Compound & Symmetry & Case & Method & Result & lab value \\
\hline
Ni3PdSi4 & Pm, No. 6 & zinc at the nickel position (site 3 of 3), x_Zn = 8.33% & PBEsol & lattice constant a 5.247 Å; lattice constant b 3.413 Å; lattice constant c 5.680 Å; mean distance from the doped site to its 10 nearest neighbours 2.579 Å; change in volume per atom 1.555 % & - \\
BN2Sb & P3m1, No. 156 & selenium at the nitrogen position (site 2 of 4), x_Se = 25% & rev-vdW-DF2 & lattice constant a 2.817 Å; lattice constant c 16.28 Å; mean distance from the doped site to its 3 nearest neighbours 2.817 Å & - \\
A15 GaNb3 & Pm-3n, No. 223 & tin at the gallium position, 1-in-8 replacement & PBE & lattice constant a 5.194 Å; mean distance from the doped site to its 12 nearest neighbours 2.964 Å; change in volume per atom 1.106 % & - \\
Se2Zr & - & scandium at the zirconium position in a sheet, 1-in-12 replacement & PBEsol & lattice constant a 3.644 Å; height between the outermost atoms 3.375 Å; mean distance from the doped site to its 6 nearest neighbours 2.718 Å; change in area per atom 0.244 % & - \\
HgMgS4Zn2 & P3m1, No. 156 & nitrogen at the sulfur position (next to 1 Hg and 3 Zn), x_N = 6.25% & PBEsol & lattice constant a 3.849 Å; lattice constant c 12.98 Å; mean distance from the doped site to its 4 nearest neighbours 2.028 Å; change in volume per atom -3.321 % & - \\
B4ReTh & Cmmm, No. 65 & - & r²SCAN & lattice constant a 7.479 Å; lattice constant b 9.571 Å; lattice constant c 3.739 Å & - \\
ZrTi2FeNi2 & P21/m & - & PBEsol & lattice constant a 2.995 Å; lattice constant b 4.102 Å; lattice constant c 13.67 Å; density 7.142 g/cm³; mean distance to the nearest neighbour 2.488 Å; β of the conventional cell 94.03 ° & - \\
In3GaP4 & P1 & Zn substituting for In (site 3 of 3), 1 in 12 & r²SCAN & lattice constant a 4.053 Å; lattice constant b 7.045 Å; lattice constant c 7.080 Å; mean distance from the doped site to its 4 nearest neighbours 2.373 Å; change in volume per atom -1.750 % & - \\
GeO8Sn3 & Cmmm, No. 65 & - & PBEsol & lattice constant a 6.610 Å; lattice constant b 6.637 Å; lattice constant c 6.268 Å & - \\
Zr2N2S & C2/m & Cl substituting for S, under +2.4% of biaxial strain in the (11-20) plane, 1 in 7 & PBEsol & lattice constant a 6.375 Å; lattice constant b 3.534 Å; lattice constant c 6.523 Å; mean distance from the doped site to its 18 nearest neighbours 3.213 Å; change in volume per atom 0.381 % & - \\
S7Sb8Se5 & Pm, No. 6 & - & r2SCAN+D3(BJ) & lattice constant a 11.29 Å; lattice constant b 3.891 Å; lattice constant c 11.78 Å & - \\
GeLi & I4_1/amd, No. 141 & - & PBEsol & lattice constant a 4.016 Å; lattice constant c 22.87 Å; density 4.299 g/cm³; mean distance to the nearest neighbour 2.679 Å; shortest distance between two atoms 2.663 Å & a = 4.053, c = 23.282 Å (high-pressure phase, powder); GeLi (I41/a): density = 3.75 g/cm³ \\
GaIn3Se3Te & Cm, No. 8 & - & PBE+D3(BJ) & lattice constant a 16.76 Å; lattice constant b 4.055 Å; lattice constant c 7.003 Å; density 5.486 g/cm³; mean distance to the nearest neighbour 2.614 Å; β of the conventional cell 97.84 ° & - \\
chalcopyrite As2CdSi & - & indium at the cadmium position, 1-in-8 replacement & r²SCAN & lattice constant a 5.954 Å; lattice constant c 10.90 Å; mean distance from the doped site to its 4 nearest neighbours 2.671 Å; change in volume per atom 0.780 % & - \\
AlAs4In3 & P-43m, No. 215 & cadmium at the aluminum position, 1-in-4 replacement & PBE & lattice constant a 6.093 Å; mean distance from the doped site to its 4 nearest neighbours 2.661 Å; change in volume per atom 1.380 % & - \\
AgCa & Cmcm, No. 63 & - & PBEsol & lattice constant a 4.045 Å; lattice constant b 11.13 Å; lattice constant c 4.600 Å & a = 4.052, b = 11.447, c = 4.644 Å (single crystal, single-crystal X-ray diffraction, on the paper's own axes) \\